Experimentally, AlFe2V (Fm-3m) has a = 5.76 Å.
Task: estimate the DFT (PBEsol) result for AlFe2V in Fm-3m.
Answer: a-axis lattice constant 5.639 Å, D_calc 7.022 g/cc, average nearest-neighbor distance 2.442 Å, shortest Al–neighbor distance in the first coordination shell 2.442 Å and maximum first-shell Al–neighbour separation r_max 2.442 Å

Experiment gives unstrained SrFCl (P4/nmm) a = 4.126, c = 6.958 Å.
Task: estimate the DFT (PBEsol) result for PbFCl-type SrFCl (biaxial ε_∥ = +2.4%, (001) plane).
Answer: a-axis lattice constant 4.190 Å, c-axis lattice parameter 6.741 Å, D_calc 3.987 g/cc, average nearest-neighbor distance 2.662 Å, shortest F–neighbor distance in the first coordination shell 2.491 Å and maximum first-shell F–neighbour separation r_max 2.491 Å

Q: What does DFT (r2SCAN) give for AcN in P63mc (+1.5% biaxial strain in the (0001) plane)?
A: The a-axis lattice constant is 4.351 Å, the c-axis lattice parameter is 6.106 Å, the D_calc is 7.998 g/cc, the average nearest-neighbor distance is 2.552 Å, the shortest N–neighbor distance in the first coordination shell is 2.552 Å and the maximum first-shell N–neighbour separation r_max is 2.561 Å.

Q: What does DFT (r2SCAN) give for HfTaTi2Si4 in Pmm2?
A: The a-axis lattice constant is 3.645 Å, the cell parameter along the b axis is 7.428 Å, the c-axis lattice parameter is 4.657 Å, the D_calc is 7.474 g/cc and the average nearest-neighbor distance is 2.591 Å.

As measured, unstrained NiFe (tetrataenite, P4/mmm) has a = 2.533, c = 3.582 Å (X-ray diffraction) and a density of 8.275 g/cm³ (calculated from cell).
Task: estimate the DFT (PBEsol) result for L10 NiFe in P4/mmm (-0.75% biaxial strain in the (001) plane).
Answer: a-axis lattice constant 2.464 Å, c-axis lattice parameter 3.556 Å, D_calc 8.806 g/cc, average nearest-neighbor distance 2.464 Å, shortest Ni–neighbor distance in the first coordination shell 2.464 Å and maximum first-shell Ni–neighbour separation r_max 2.490 Å

Q: What does DFT (PBE) give for CuAg2Co3 in P3m1 (biaxial ε_∥ = +1.6%, (0001) plane)?
A: The a-axis lattice constant is 2.715 Å, the c-axis lattice parameter is 25.89 Å, the D_calc is 9.165 g/cc, the average nearest-neighbor distance is 2.576 Å, the shortest Ag–neighbor distance in the first coordination shell is 2.715 Å and the maximum first-shell Ag–neighbour separation r_max is 2.794 Å.

Q: What does DFT (PBEsol) give for Ag2TaNbO6 in R3?
A: The a-axis lattice constant is 5.479 Å, the c-axis lattice parameter is 13.83 Å, the D_calc is 8.115 g/cc, the average nearest-neighbor distance is 2.012 Å, the shortest Ag–neighbor distance in the first coordination shell is 2.354 Å and the maximum first-shell Ag–neighbour separation r_max is 2.362 Å.

In experiments on YB2C2 (P4/mbm), a = 5.351, c = 3.561 Å (powder X-ray diffraction).
Q: What does DFT (PBE) give for YB2C2 in P4/mbm?
A: The a-axis lattice constant is 5.349 Å, the c-axis lattice parameter is 3.581 Å, the D_calc is 4.362 g/cc and the average nearest-neighbor distance is 1.756 Å.

Task: estimate the DFT (PBEsol) result for FeMgF4 in Cmmm (uniaxial [001] strain of -1.5%).
Answer: a-axis lattice constant 6.718 Å, cell parameter along the b axis 6.884 Å, c-axis lattice parameter 2.980 Å, D_calc 3.762 g/cc, average nearest-neighbor distance 1.996 Å and shortest Fe–neighbor distance in the first coordination shell 2.046 Å

Q: What does PBE+D3(BJ) give for ordered W0.75Mo0.25Se2 in P-6m2 (biaxial ε_∥ = -1%, (0001) plane)?
A: The a-axis lattice constant is 3.247 Å, the c-axis lattice parameter is 25.65 Å, the D_calc is 9.068 g/cc, the average nearest-neighbor distance is 2.528 Å, the shortest Mo–neighbor distance in the first coordination shell is 2.522 Å and the maximum first-shell Mo–neighbour separation r_max is 2.522 Å.

Q: What does DFT (r2SCAN) give for Ba10InAl10Bi in Pmm2?
A: The a-axis lattice constant is 6.073 Å, the cell parameter along the b axis is 11.28 Å, the c-axis lattice parameter is 10.55 Å, the D_calc is 4.519 g/cc, the average nearest-neighbor distance is 3.177 Å and the shortest Bi–neighbor distance in the first coordination shell is 3.530 Å.

Q: What does DFT (PBEsol) give for NiPtMnFe3 in P4mm (remark: doubtful)?
A: The a-axis lattice constant is 2.559 Å, the c-axis lattice parameter is 10.63 Å, the D_calc is 11.36 g/cc, the average nearest-neighbor distance is 2.486 Å, the shortest Ni–neighbor distance in the first coordination shell is 2.481 Å and the maximum first-shell Ni–neighbour separation r_max is 2.559 Å.